CaCu2GeS4 (I-42m) by PBEsol -> hole mass (harmonic mean over directions) 0.787 m_e, shear modulus (Hill average) 15.49 GPa, Young's modulus (Hill average) 43.16 GPa, elastic constant C11 103.6 GPa, elastic constant C12 75.51 GPa
Y8As3PS4 (R-3m), neutral S vacancy defect (site 2 of 2), pure-element reservoirs, 32-atom supercell by optPBE-vdW (remark: doubtful: it includes the strain energy of another functional's geometry) -> formation energy 4.68 eV
SrTeH6 (C2/m) by r2SCAN -> formation energy 0.31 eV/atom
RbCdZrF7 (Cmcm), Hg at the Cd position, 1/4 substitution by r2SCAN -> lattice constant a 6.841 Å, lattice constant b 11.11 Å, lattice constant c 8.577 Å, mean distance from the doped site to its 7 nearest neighbours 2.320 Å, change in volume per atom 1.060 %
RhCuZn6 (Pmm2), neutral Cu vacancy defect, pure-element reservoirs, 32-atom supercell by r2SCAN+SOC (remark: doubtful: it includes the strain energy of another functional's geometry) -> formation energy 0.62 eV
LaGa3Al (I4mm), (1 0 0)-oriented surface, d_slab = 6.7 Å by HSEsol (remark: doubtful: it includes the strain energy of another functional's geometry) -> surface energy 0.81 J/m2
AgGaSn2 (P4/mmm), Ge at the Sn position, doped with 25% germanium by PBEsol+SOC -> density of states within about 0.4 eV of the Fermi level 0.360 states/eV per atom
Li2SeO4 (P4122) by SOGGA -> electron effective mass 0.77 m_e
B2 HfRu (Pm-3m) by SevenNet-l3i5 (machine-learned potential) -> volume 17.1 Å³/atom [measured: volume = 16.90 Å³/atom (diffraction)]
MnAl (Pm-3m), Be substituting for Mn, 12.5% Be by PBEsol -> lattice constant a 2.906 Å, mean distance from the doped site to its 8 nearest neighbours 2.471 Å, change in volume per atom -0.820 %
Cs2Li3I5 (C2/m), (010) surface, 9.3 Å film by r2SCAN+D3(BJ)-ATM (remark: doubtful: it includes the strain energy of another functional's geometry) -> surface energy 0.18 J/m2
KNa2Au3P2 (R-3m), neutral antisite K on the Au sublattice, 32 atoms per supercell by B3PW91 -> calculated widest gap near the Fermi level 1.188 eV, calculated gap between filled and empty levels 1.188 eV
Rh3Si (I4/mcm), (1 0 1)-oriented surface, d_slab = 4.3 Å by HSEsol (remark: doubtful: it includes the strain energy of another functional's geometry) -> surface energy 2.40 J/m2
FeCo5Ni6 (Immm) by EAM (force field) -> volume 11.1 Å³/atom
WCoPt2 (I4/mmm) by N12 -> density of states within about 0.4 eV of the Fermi level 1.129 states/eV per atom, spin polarisation near the Fermi level -17.12 %, largest spin moment on one atom 0.346 μB
AgGaO2 (Pna21), Cd at the Ga position, 1/8 substitution by HSE06 -> calculated widest gap near the Fermi level 1.010 eV, calculated gap between filled and empty levels 0.000 eV, net spin moment of the cell 1 μB, largest spin moment on one atom 0.235 μB [measured: undoped AgGaO2 (Pna21): band gap = 2.19 eV (powder)]